[HSE06@PBE] cotunnite-type CaH2, (010) face, 5.4 Å thick layer: calculated minimum direct energy gap = 4.460 eV
[r²SCAN+D4] Sb2SeTe2 (space group R3m), sheet, 1 layer: calculated minimum direct energy gap = 1.009 eV; vs experiment: bulk Sb2SeTe2 (R-3m): band gap = 0.34 eV (296 K, optical transmission)
[LDA] rock-salt BaS, (110) face, 13.3 Å thick layer: calculated minimum direct energy gap = 1.760 eV; vs experiment: bulk BaS (NaCl structure, Fm-3m): smallest direct gap = 3.94 eV (2 K, at X)
[HSE06] Ge2Sc2Se5 (space group P-3m1), sheet, 2 layers: calculated minimum direct energy gap = 1.248 eV
[LDA] monoclinic NaHS (space group P21/m), (001) face, 11.6 Å thick layer: calculated minimum direct energy gap = 3.232 eV
[PBE0+D3(BJ)] SrCaTi2O6, (100)-cut slab, approx. thickness 8 Å, Se instead of the outermost O: calculated minimum direct energy gap = 2.527 eV
[HSE06@PBE] monoclinic Mg2HgZnSe4 (space group Cm): calculated minimum direct energy gap = 1.917 eV
[PBE] lonsdaleite (C), (0001) face, hydrogen-terminated film, 6.2 Å thick: calculated minimum direct energy gap = 2.582 eV; vs experiment: bulk C (diamond): smallest direct gap = 7.3 eV (E0' transition)
[HSE06] rhombohedral Be3ZnS2Te2 (space group R3m): calculated minimum direct energy gap = 2.574 eV
[HSE06@PBE] BiSeCl (space group Pnma), (010) surface, 8.3 Å film: calculated minimum direct energy gap = 2.838 eV
[HSE06@PBE] GaAlSb2 (space group P-4m2), (100) surface, 19.6 Å film: calculated minimum direct energy gap = 1.304 eV
[HSEsol] baddeleyite TiO2, (100) face, 14.1 Å thick layer: calculated minimum direct energy gap = 3.703 eV; vs experiment: bulk TiO2 (anatase, I41/amd): smallest direct gap = 3.98 eV (experiment quoted from earlier work)
[HSE06@PBE] monoclinic In2Ga2Se3Te (space group Pm): calculated minimum direct energy gap = 0.870 eV
[PBE+D3(BJ)] orthorhombic Sn3ZnO4 (space group Amm2): calculated minimum direct energy gap = 1.933 eV
[PBE0@PBE] triclinic RuP4, (010) face, 13.2 Å thick layer: calculated minimum direct energy gap = 1.690 eV; vs experiment: bulk RuP4 (h, triclinic, P-1): band gap = 0.64 eV (powder, 400 to 550 K, thermal gap, twice the resistivity activation energy, resistivity vs temperature)
[HSE06] CdTe, (110) face, 7.0 Å thick layer: calculated minimum direct energy gap = 2.232 eV; vs experiment: bulk CdTe (F-43m): band gap = 1.56 eV (bulk)
[HSE06@PBE] monoclinic HfZrSeS5 (space group Pm), free-standing 2D crystal, 2-layer: calculated minimum direct energy gap = 1.838 eV
[HSE06@PBE] monoclinic Ge2SSe (space group P21/m): calculated minimum direct energy gap = 1.682 eV; vs experiment: Ge2SSe (alloy, Pnma): smallest direct gap = 1.38 eV (polarised absorption and photoreflectance)
[PBE] rhombohedral Al2PAs (space group R3m): calculated minimum direct energy gap = 2.096 eV
[LDA] rhombohedral Sn4GeSeTe4 (space group R3m), (11-20) face, 8.8 Å thick layer: calculated minimum direct energy gap = 0.758 eV
[r2SCAN] monoclinic AgAsO2 (space group C2), (001) face, 6.3 Å thick layer: calculated minimum direct energy gap = 2.763 eV
[PBE] rhombohedral Cd2SSe (space group R3m), (11-20) face, 8.6 Å thick layer: calculated minimum direct energy gap = 1.500 eV
[PBE0@PBE] α-quartz SiO2, (0001) face, 5.5 Å thick layer: calculated minimum direct energy gap = 6.312 eV; vs experiment: bulk SiO2 (P42/mnm): optical gap = 8.75 eV (single crystal, 290 K, optical absorption threshold)
[HSE06@PBE] LiNbO3-type MgSiO3: calculated minimum direct energy gap = 7.620 eV; vs experiment: MgSiO3 (enstatite, Pbca): band gap = 8.8 eV (300 K, normal-incidence specular reflectance)